Benchmark for CrB-type ZrAl (Cmcm)

Density: calculated: r²SCAN+rVV10 5.03 g/cm³; optB86b-vdW 5.04 g/cm³; PBEsol 5.11 g/cm³; LDA 5.23 g/cm³; r2SCAN 5 g/cm³ | expt.: 5.022 g/cm³ (X-ray density)
Formation energy: calculated: optB86b-vdW -0.471 eV/atom; LDA -0.462 eV/atom; PBE -0.484 eV/atom; r²SCAN+rVV10 -0.517 eV/atom; r2SCAN -0.52 eV/atom; PET-OMat-S (machine-learned potential) -0.468 eV/atom; PBEsol -0.468 eV/atom | expt.: -106 kJ/mol, or -0.5493 eV/atom (formation enthalpy, Knudsen effusion); -85 kJ/mol, or -0.44 eV/atom (formation enthalpy)
Band gap: calculated: r²SCAN+rVV10 0.00 eV; LDA 0.00 eV; PBEsol 0.00 eV; WC 0.00 eV; optB86b-vdW 0.00 eV; r2SCAN 0.00 eV; PBE 0.00 eV; HSE06 0.00 eV | expt.: 0 eV (metallic, no gap)